Simulation summary

Formula & Symmetry & System & Functional & Remark & Result & experimental value \\
\hline
TiVI6 & P-31m & - & GGA-PBE & - & density of states within about 0.2 eV of the Fermi energy 0.579 states/eV per atom; spin polarization near the Fermi level 55.89 %; largest on-site spin moment 2.052 μ_B & - \\
monoclinic ordered Hf0.25Ti0.75Si & Pm, #6 & -2.4% uniaxial strain along [001] & GGA-PBEsol & - & density of states within about 0.2 eV of the Fermi energy 0.284 states/eV per atom; total energy per atom referenced to zero strain 5.151 meV per atom; axial stress under uniaxial loading (tensile positive) -4.406 GPa & - \\
orthorhombic Hf3N5V2 & Immm, #71 & on the lattice of Hf3Zr2N5 & GGA-PBE & - & density of states within about 0.2 eV of the Fermi energy 0.502 states/eV per atom & - \\
NbTiS4 & P-6m2 & - & LDA & - & density of states within about 0.2 eV of the Fermi energy 0.551 states/eV per atom & - \\
tetragonal Al4PtRh & P4/mmm, #123 & +4.5% uniaxial strain along [100] & RPBE & - & density of states within about 0.2 eV of the Fermi energy 0.416 states/eV per atom & - \\
hexagonal NbS4W & P-6m2, #187 & +0.5% biaxial strain in the (0001) plane & PBE+D3(BJ) & - & density of states within about 0.2 eV of the Fermi energy 0.427 states/eV per atom; total energy per atom referenced to zero strain 0.621 meV per atom; mean in-plane normal stress in the tension-positive convention 1.339 GPa & - \\
tetragonal ordered Mg0.5Cd0.5CuO2 & P4mm, #99 & at 2.5 GPa & LDA & - & density of states within about 0.2 eV of the Fermi energy 0.313 states/eV per atom & - \\
rutile-type ruthenium(IV) oxide & - & - & r²SCAN & - & density of states within about 0.2 eV of the Fermi energy 0.478 states/eV per atom & - \\
Ti2NbCN2 & P3m1 & - & MS2 & - & density of states within about 0.2 eV of the Fermi energy 0.367 states/eV per atom & - \\
trigonal MoPdTe4 & P-3m1, #164 & - & rev-vdW-DF2 & - & density of states within about 0.2 eV of the Fermi energy 0.654 states/eV per atom & - \\
orthorhombic C2N2NbW3 & Pmm2, #25 & - & GGA-PBEsol & - & density of states within about 0.2 eV of the Fermi energy 0.228 states/eV per atom & - \\
monoclinic Co2Fe3 & C2/m, #12 & -1% biaxial strain in the (010) plane & GGA-PBE & - & density of states within about 0.2 eV of the Fermi energy 0.651 states/eV per atom; spin polarization near the Fermi level -55.77 %; largest on-site spin moment 2.602 μ_B; total energy per atom referenced to zero strain 2.010 meV per atom; mean in-plane normal stress in the tension-positive convention -2.457 GPa & - \\
FeB-type titanium monosilicide & Pnma, #62 & +3% biaxial strain in the (001) plane, other dimensions held & GGA-PBEsol & - & density of states within about 0.2 eV of the Fermi energy 0.319 states/eV per atom; total energy per atom referenced to zero strain 28.38 meV per atom; mean in-plane normal stress in the tension-positive convention 9.731 GPa & - \\
orthorhombic CN2Ta2W & Amm2, #38 & +2.4% biaxial strain in the (100) plane & GGA-PBEsol & - & density of states within about 0.2 eV of the Fermi energy 0.067 states/eV per atom; total energy per atom referenced to zero strain 30.24 meV per atom; mean in-plane normal stress in the tension-positive convention 18.42 GPa & - \\
cubic AlNbRuTi & F-43m, #216 & - & rev-vdW-DF2 & - & density of states within about 0.2 eV of the Fermi energy 1.336 states/eV per atom; mean Fermi velocity ⟨v_F⟩ 2.450 10⁵ m/s & - \\
rhombohedral CaH3Hg & R3c, #161 & - & WC & - & density of states within about 0.2 eV of the Fermi energy 0.184 states/eV per atom & - \\
Co5Ge2Si3 & C2/m & - & GGA-PBE & - & density of states within about 0.2 eV of the Fermi energy 0.565 states/eV per atom; spin polarization near the Fermi level -0.34 %; largest on-site spin moment 0.509 μ_B & - \\
orthorhombic CoIrRuTa & Pmmm, #47 & -0.5% biaxial strain in the (100) plane & revTPSS & - & density of states within about 0.2 eV of the Fermi energy 0.799 states/eV per atom; mean Fermi velocity ⟨v_F⟩ 4.039 10⁵ m/s & - \\
tetragonal Co4MnNi3 & P-4m2, #115 & - & GGA-PBEsol & - & density of states within about 0.2 eV of the Fermi energy 1.187 states/eV per atom; spin polarization near the Fermi level -28.50 %; largest on-site spin moment 2.682 μ_B & - \\
half-Heusler MnPtSn & F-43m, #216 & -2% biaxial strain in the (111) plane & GGA-PBEsol & - & density of states within about 0.2 eV of the Fermi energy 0.596 states/eV per atom; mean Fermi velocity ⟨v_F⟩ 5.046 10⁵ m/s; spin polarization near the Fermi level -16.65 %; largest on-site spin moment 3.555 μ_B; total energy per atom referenced to zero strain 6.676 meV per atom; mean in-plane normal stress in the tension-positive convention -2.869 GPa & unstrained MnPtSn (cubic half-Heusler, F-43m): ordered moment = 3.52 μB (for Mn, 2 K, powder neutron diffraction) \\
orthorhombic LaSb4Sc & Amm2, #38 & - & GGA-PBE & doubtful & density of states within about 0.2 eV of the Fermi energy 0.553 states/eV per atom & - \\
rhombohedral CoNiSi4 & R-3m, #166 & - & GGA-PBE & - & density of states within about 0.2 eV of the Fermi energy 0.197 states/eV per atom & - \\
monoclinic NiPdSi2 & P21/m, #11 & - & optB88-vdW & doubtful: the k-mesh, or the interpolation on it, may be too coarse & density of states within about 0.2 eV of the Fermi energy 0.325 states/eV per atom & - \\
Nb2V2WMo & C2/m & - & LDA & - & density of states within about 0.2 eV of the Fermi energy 0.507 states/eV per atom & - \\
tetragonal BiPt2 & P4/nmm, #129 & -1% biaxial strain in the (100) plane & r2SCAN+rVV10 & - & density of states within about 0.2 eV of the Fermi energy 0.451 states/eV per atom & - \\
cubic NiSn & Pm-3m, #221 & - & r²SCAN & - & density of states within about 0.2 eV of the Fermi energy 0.517 states/eV per atom; mean Fermi velocity ⟨v_F⟩ 6.209 10⁵ m/s; elastic stiffness constant C11 146.8 GPa; elastic stiffness constant C12 110.9 GPa; elastic stiffness constant C44 -6.64 GPa & - \\
Nb2CSi & R-3m & - & LAK & - & density of states within about 0.2 eV of the Fermi energy 0.565 states/eV per atom; mean Fermi velocity ⟨v_F⟩ 4.190 10⁵ m/s & - \\
CsCl-type CaTl & Pm-3m, #221 & - & LDA & - & density of states within about 0.2 eV of the Fermi energy 0.471 states/eV per atom; mean Fermi velocity ⟨v_F⟩ 9.106 10⁵ m/s & - \\
In3GaP4 & Cmmm & - & GGA-PBEsol & - & density of states within about 0.2 eV of the Fermi energy 0.529 states/eV per atom & - \\
SrPbNb2O6 & P4/mmm & +3% biaxial strain in the (001) plane, other dimensions held & optB88-vdW & - & density of states within about 0.2 eV of the Fermi energy 0.348 states/eV per atom; total energy per atom referenced to zero strain 29.94 meV per atom; mean in-plane normal stress in the tension-positive convention 10.81 GPa & - \\
L12 Rh3Ti & - & - & GGA-PBEsol & - & density of states within about 0.2 eV of the Fermi energy 0.877 states/eV per atom; mean Fermi velocity ⟨v_F⟩ 4.157 10⁵ m/s & - \\
CoAs & Pnma & +1.5% biaxial strain in the (001) plane & GGA-PBE & - & density of states within about 0.2 eV of the Fermi energy 0.622 states/eV per atom; spin polarization near the Fermi level 5.95 %; largest on-site spin moment 0.195 μ_B; total energy per atom referenced to zero strain 5.122 meV per atom; mean in-plane normal stress in the tension-positive convention 3.837 GPa & - \\